M'-yttrium orthotantalate, -2.4% isotropic strain within the (001) plane
functional: DFT (PBEsol)
mean atomic volume: 11.7 Å3/atom
experimental value: unstrained YTaO4 (P2/c): volume 12.21 Å³/atom (diffraction)

InCu in R-3m, at 10 gigapascals
functional: DFT (PBE)
mean atomic volume: 16.6 Å3/atom

ordered Si0.5Ge0.5 in P63/mmc
functional: PBE+SOC
mean atomic volume: 18.5 Å3/atom

Ni6CoMn in P4/mmm, under uniaxial strain of +1.5% in the [001] direction
functional: PET-OMat-S (machine-learned potential)
mean atomic volume: 11.1 Å3/atom

sodium iron trifluoride (NaFeF3) in Cmcm, antiferromagnetic order between adjacent (010) planes
functional: DFT (PBE)
mean atomic volume: 12.3 Å3/atom
experimental value: NaFeF3 (Cmcm): volume 11.95 Å³/atom (300 K, diffraction)

SrO in P63/mmc, started as wurtzite
functional: MACE-MPA-0 (machine-learned potential)
mean atomic volume: 21.1 Å3/atom
experimental value: SrO (Fm-3m): volume 17.18 Å³/atom (diffraction)

WMoO6 in Cmmm, at 5 GPa
functional: DFT (PBEsol)
mean atomic volume: 14.6 Å3/atom

HfTaN in Pm, Pm order with 42% unlike pairs
functional: DFT (PBEsol)
mean atomic volume: 13.9 Å3/atom

CrTiN2 in R-3m, at 6 gigapascals
functional: r2SCAN+rVV10
remark: doubtful
mean atomic volume: 9.0 Å3/atom

Mo3ZrN4 in P-3m1, at 3 gigapascals
functional: PET-OMat-S (machine-learned potential)
mean atomic volume: 10.5 Å3/atom

ZnNiLa2O6 in R-3, under uniaxial strain of -1.5% in the [0001] direction
functional: DFT-LDA
mean atomic volume: 11.0 Å3/atom

Ti2ZrBa3O9 in P-3m1
functional: rigid-ion Morse (force field)
mean atomic volume: 13.4 Å3/atom